Computed values

* Ti₃Zn₂Ga intermetallic [No. 123]: PET-OMat-S (machine-learned potential) incompressibility 107 GPa
* CaGeF₆ [No. 225]: vdW-DF2 (remark: without LO-TO splitting) highest phonon wavenumber at q = 0 (without LO–TO splitting) 614 1/cm
* BaMn₂Bi₂ intermetallic [No. 139]: HSE06 calculated bandgap 0.68 eV
* beryllium zinc selenide BeZn₄Se₅ [No. 82]: PBEsol (remark: without LO-TO splitting) highest phonon wavenumber at q = 0 (without LO–TO splitting) 470 1/cm
* scandium yttrium oxide Sc₅YO₉ [No. 157]: OFR2 volume per atom 11.3 A^3/atom
* VHf₂S₃Se₃ [No. 156]: r2SCAN+rVV10 E_f -1.46 eV atom⁻¹
* cesium copper sulfide CsCu₃S₂ [No. 12]: HSE06 volume per atom 20.2 A^3/atom
* MgSiPSb [I212121]: HSE06 volume per atom 25.0 A^3/atom
* Ba2MgO3 [Immm]: r2SCAN E_f -2.58 eV atom⁻¹
* PNO [No. 24]: r2SCAN a-axis length 4.441 Å, b-axis length 4.770 Å, cell length c 7.015 Å, ρ 2.726 g cm⁻³, mean distance to the closest neighbouring atom 1.569 Å
* Ba₄PoTe₃ [No. 221], +2.4% (001) biaxial strain: r2SCAN total (electronic + ionic) dielectric constant 13.0
* titanium tin oxide Ti₃SnO₈ [No. 21]: PBEsol largest normal-mode wavenumber at the simulation cell's Brillouin-zone center 796.6 1/cm, ΔE_mix vs. I41/amd TiO₂ and I41/amd SnO₂ 22.25 meV/atom
* V₄Mo intermetallic [No. 166], under 4 GPa: PBEsol min. optical phonon freq. at Γ (imag. as negative) 217.1 1/cm
* indium gallium aluminum oxide InGaAl₂O₆ [No. 148], +1% axial strain in the [0001] direction: r2SCAN mean strain normal to the load axis -0.142 %
* copper aluminum gallium selenide Cu₂AlGaSe₄ [No. 82]: PBEsol min. optical phonon freq. at Γ (imag. as negative) 62.42 1/cm
* calcite-type NaNO₃: r2SCAN volume per atom 12.1 A^3/atom; vs measured: volume 12.28 Å³/atom (diffraction)
* Sc4Ag4Al3Ga [Imm2]: r2SCAN+rVV10 average DOS within approximately ±0.4 eV of the Fermi level 0.620 states/eV per atom
* lithium thallium gallium telluride Li₂TlGaTe₄ [No. 82], -2% axial strain in the [001] direction: PBEsol+D3 volume per atom 30.4 A^3/atom
* MgTi₂Zr intermetallic [No. 99]: r2SCAN-L volume per atom 19.8 A^3/atom
* BaYSe₂F [No. 123]: BEEF-vdW (remark: without LO-TO splitting) highest phonon wavenumber at q = 0 (without LO–TO splitting) 391 1/cm
* barium strontium telluride BaSrTe₂ [No. 160]: MACE-MPA-0 (machine-learned potential) incompressibility 31 GPa
* Sn₄SSe₃ [No. 166]: r2SCAN a-axis length 4.220 Å, cell length c 41.30 Å, ρ 5.819 g cm⁻³, mean distance to the closest neighbouring atom 2.973 Å, shortest bond length from Sn to its first coordination sphere 2.925 Å, longest Sn–neighbour distance in the first coordination sphere 3.003 Å
* Ta₅Nb₃AlGaGe₂ [No. 1]: PET-MAD-S 1.6 (machine-learned potential) polycrystalline transverse sound velocity 2.881 km s⁻¹, θD^el 372.2 K
* SrMn2Cl6 [P-31m]: r2SCAN0 calculated bandgap 6.57 eV